Calculated properties

| Compound | Space group | Case | Method | Remark | Mean atomic volume [Å3/atom] | experiment |
|---|---|---|---|---|---|---|
| TaPt2SSe5 | P3m1 | at 1 GPa | HSE06+D3(BJ) | - | 19.3 | - |
| Cd5Se2Te3 | I-4m2, No. 119 | - | r²SCAN | - | 32.6 | - |
| Ba2SrZn | P4/mmm, No. 123 | - | r²SCAN | - | 47.0 | - |
| Ba2Bi2O2Se3 | C2/m, No. 12 | - | GGA-PBEsol | - | 25.8 | Ba2Bi2O2Se3 (P21/c): volume = 26.45 Å³/atom (295 K, diffraction) |
| Ba2Cd2Au4ZnCu | C222, No. 21 | - | r2SCAN+SOC | - | 23.9 | - |
| TaRh2Ni | P4/mmm, No. 123 | - | GGA-PBEsol | - | 13.5 | - |
| MgTiCuZn | F-43m, No. 216 | - | PET-OMat-S (machine-learned potential) | - | 15.4 | - |
| In4C2SSe | I-4, No. 82 | - | HSE | - | 21.3 | - |
| Cu2ZnI4 | I-42m, No. 121 | - | GFN1-xTB (tight binding) | - | 32.8 | - |
| Mn3ZnO4 | P-43m, No. 215 | - | HSE | not the ground state | 13.2 | - |
| KClF | I4/mmm | - | mBEEF | - | 22.7 | - |
| GeSi7C2 | R3m, No. 160 | -2% (0001) biaxial strain | PET-MAD-S 1.6 (machine-learned potential) | - | 15.8 | - |
| Sc2CS | I-42d, No. 122 | - | PET-OMat-S+D3(BJ) (machine-learned potential) | - | 16.7 | - |
| HfVC | Pmn2_1, No. 31 | - | HSE03 | - | 13.3 | - |
| thortveitite-type Sc2Ge2O7 | C2/m | - | MACE-MPA-0 (machine-learned potential) | - | 12.9 | - |
| CaZn2La | Fm-3m, No. 225 | - | r2SCAN+D4 | - | 25.2 | - |